Simulation summary

Formula & Symmetry & Case & Functional & Remark & Result & experimental value \\
\hline
Ca2PdAu & - & (010) film, about 9 Å thick (on the ordered crystal's own axes) & r²SCAN & doubtful & DOS near E$_F$ (about ±0.2 eV) 0.477 states/eV per atom & - \\
YHOSe & No. 11 & (100) surface plane, slab thickness = 15.4 Å & HISS & - & computed E$_g$ (direct) 4.029 eV & - \\
Heusler GdPd$_2$In & - & - & PBEsol & - & magnetization M 1.79 μB per atom & - \\
L12 scandium trialuminide & - & neutral aluminum vacancy, supercell size: 32 atoms & WC & - & DOS near E$_F$ (about ±0.4 eV) 0.358 states/eV per atom & - \\
ZrW$_4$Mo$_5$ & No. 123 & (101) surface plane, slab thickness = 9.3 Å & EAM (force field) & - & γ$_{surf}$ 2.68 J/m2 & - \\
discandium trisulfide & - & substitutional selenium on the sulfur site (3-fold site) in a sheet, 1-in-21 replacement & PBEsol & - & substitution energy E$_{sub}$ 0.42 eV & - \\
α-dicobalt silicide & - & (110) surface plane, slab thickness = 5.8 Å & r²SCAN & - & magnetization M 0.85 μB per atom & - \\
Sc$_2$Ti$_2$Ge$_2$N & No. 139 & (100) surface plane, slab thickness = 8.0 Å & HSE06 & doubtful: it includes the strain energy of another functional's geometry & γ$_{surf}$ 1.70 J/m2 & - \\
Rh$_3$In & No. 59 & (100) surface plane, slab thickness = 4.5 Å & r2SCAN+SOC & - & DOS near E$_F$ (about ±0.2 eV) 0.939 states/eV per atom & - \\
Ga$_6$N$_2$P$_3$As & No. 156 & neutral gallium vacancy (next to 3 N and 1 P), supercell size: 48 atoms & HSE12 & doubtful: the moment doesn't fit the electron count, so bands are partly filled on this k-mesh & computed maximum gap around the Fermi energy 0.206 eV; computed HOMO-LUMO gap 0.000 eV; M$_{tot}$ per cell 2 Bohr magnetons; highest spin moment of any atom 0.572 Bohr magnetons & - \\
thallium(I) hexafluoroantimonate & No. 12 & - & HSE06 & - & computed band gap 5.45 eV & - \\
ordered SnS$_{0.25}$Se$_{1.75}$ & - & substitutional bismuth on the selenium site (site 7 of 7) in a sheet, 1-in-21 replacement & r²SCAN & - & unit-cell edge length a 3.797 Å; b-axis lattice constant 13.31 Å; separation of the outermost nuclei along the surface normal 3.685 Å; avg. dopant–NN distance (3 neighbors) 2.999 Å; ΔA$_{atom}$/A$_{atom}$ 0.198 % & - \\
Ca$_2$LaSbO$_6$ & No. 14 & (001) surface plane, slab thickness = 16.5 Å & PBEsol & doubtful: the cells may differ in a second way, such as a distortion that only some of them made, so their differences needn't come from the stated change & E$_{vac}$ − E$_{CBM}$ 1.40 eV & - \\
Sr$_2$Pd$_5$Au$_5$ & No. 47 & substitutional sodium on the strontium site (next to 6 Au and 12 Pd), 1-in-4 replacement & HSE06 & - & DOS near E$_F$ (about ±0.4 eV) 0.291 states/eV per atom & - \\
CuAsO4 & I-4 & neutral Cu-on-As antisite, 24-atom cell & r²SCAN & - & computed maximum gap around the Fermi energy 0.467 eV; computed HOMO-LUMO gap 0.467 eV & - \\
Co$_5$Pd & No. 164 & (10-10) surface plane, slab thickness = 13.1 Å & HSE06 & doubtful: the cells may be in different spin or electronic states, so their differences needn't come from the stated change & DOS near E$_F$ (about ±0.2 eV) 0.200 states/eV per atom; spin polarisation in the vicinity of the Fermi level -1.17 %; highest spin moment of any atom 2.405 Bohr magnetons & - \\
ThS2 & Fm-3m & - & HSE12s & - & computed E$_g$ (direct) 3.240 eV & - \\
MgPb6S7 & C2/m & (001) surface, 9.1 Å film & MS0 & - & E$_{vac}$ − E$_{CBM}$ 3.18 eV & - \\
InFe$_3$Ir$_4$O$_{14}$ & No. 166 & - & PBEsol & not the ground state & ΔH$_f$ -0.94 eV per atom & - \\
AlAsSiS & - & substitutional indium on the aluminum site in a sheet, 1-in-12 replacement & HSE12s & - & computed maximum gap around the Fermi energy 2.521 eV; computed HOMO-LUMO gap 2.521 eV & - \\
CrTa$_2$NbC$_4$ & No. 160 & substitutional hafnium on the niobium site, 1-in-4 replacement & PBEsol & - & substitution energy E$_{sub}$ -0.76 eV & - \\
tetragonal lithium yttrium tetrafluoride & - & (001) surface plane, slab thickness = 13.3 Å & r²SCAN & - & γ$_{surf}$ 0.83 J/m2 & - \\
wolframite nickel tungsten oxide & - & substitutional hydrogen on the oxygen site (next to 1 Ni and 2 W), 12.5% H doping & r2SCANh & not the ground state & computed maximum gap around the Fermi energy 1.773 eV; M$_{tot}$ per cell 3 Bohr magnetons; highest spin moment of any atom 1.687 Bohr magnetons & NiWO4 (P2/c): optical gap 3.0 eV (from a Tauc plot that assumes an indirect gap, at room temperature, by optical absorption, on a platelet of compacted powder) \\
Ba2Ti6O13 & C2/m & Y substituting for Ti (site 3 of 3), 1 in 12 & vdW-DF-cx & doubtful: it includes the strain energy of another functional's geometry & substitution energy E$_{sub}$ -0.58 eV & - \\
Nb$_3$B$_4$ & No. 71 & (010) surface plane, slab thickness = 8.2 Å & r²SCAN & - & γ$_{surf}$ 3.84 J/m2 & - \\
PdIn & Pm-3m & Mo substituting for Pd, 1 in 16 & MS0 & doubtful: it includes the strain energy of another functional's geometry & substitution energy E$_{sub}$ 2.10 eV & - \\
Mg3RuZn8 & P3m1 & neutral Mg vacancy (next to 4 Mg and 12 Zn), 36-atom cell, from the pure elements & r2SCAN+SOC & - & energy of formation 1.39 eV & - \\
BaGeOsO$_6$ & No. 149 & (11-20) surface plane, slab thickness = 7.7 Å & PBEsol & - & γ$_{surf}$ 0.48 J/m2 & - \\
TaCrP & No. 157 & neutral oxygen at an interstitial site, supercell size: 27 atoms & PBEsol+DMFT & - & long-time d-shell moment in the paramagnet (maximum over sites) 0.513 Bohr magnetons; instantaneous d-shell moment (maximum over sites) 2.008 Bohr magnetons & - \\
SrMgLaIn & - & (110) film, about 14 Å thick, with Cd for the outermost In & vdW-DF2 & - & DOS near E$_F$ (about ±0.2 eV) 1.019 states/eV per atom & - \\
Ca$_2$PdCuP$_2$ & No. 187 & substitutional platinum on the palladium site, 1-in-4 replacement & r²SCAN & - & unit-cell edge length a 4.030 Å; unit cell dimension c 8.197 Å; avg. dopant–NN distance (3 neighbors) 2.314 Å; ΔV/V (per-atom volumes) 0.130 % & - \\
FrY$_2$F$_7$ & No. 65 & neutral fluorine vacancy (site 3 of 3), supercell size: 30 atoms & DD-RSH-CAM & - & computed maximum gap around the Fermi energy 7.903 eV; computed HOMO-LUMO gap 3.396 eV; M$_{tot}$ per cell 1 Bohr magnetons; highest spin moment of any atom 0.055 Bohr magnetons & - \\